DFT-HSE06 run on AuGaO2 in P63/mmc finished: calculated minimum direct band gap = 2.69 eV, calculated Eg (with SOC) = 0.98 eV
DFT-HSE06 run on orthorhombic Y2Te3 in #70 finished: calculated minimum direct band gap = 1.29 eV
DFT-HSE06 run on LiSbSe2 in R-3m finished: calculated minimum direct band gap = 1.11 eV
DFT-HSE06 run on pyrochlore-type La2Zr2O7 finished: calculated minimum direct band gap = 5.60 eV
DFT-HSE06 run on LaSiTe3 in P21/c finished: calculated minimum direct band gap = 2.22 eV
r2SCAN+U run on alpha-Cu(IO3)2 finished: calculated minimum direct band gap = 2.26 eV
DFT-HSE06 run on monoclinic K2LiVO4 in #12 finished: calculated minimum direct band gap = 5.70 eV
rev-vdW-DF2 run on orthorhombic SiS2 in #72 finished: calculated minimum direct band gap = 2.89 eV
DFT-HSE06 run on tetragonal Rb2CaCl4 in #139 finished: calculated minimum direct band gap = 6.40 eV
r2SCAN+U run on Cs2V5O13 in I4mm finished: calculated minimum direct band gap = 1.49 eV
r2SCANh run on tetragonal Ba2YTaO6 finished: calculated minimum direct band gap = 4.94 eV, calculated Eg (with SOC) = 4.87 eV, ρ = 7.09 g/cm3; vs measured: Ba2YTaO6 (Fm-3m): band gap = 4.6 eV (powder, diffuse reflectance)
DFT-HSE06 run on Hg3Te2Cl2 in I213 finished: calculated minimum direct band gap = 2.87 eV, calculated Eg (with SOC) = 2.72 eV; vs measured: smallest direct gap = 2.82 eV (295 K, absorption edge), band gap = 3.0 eV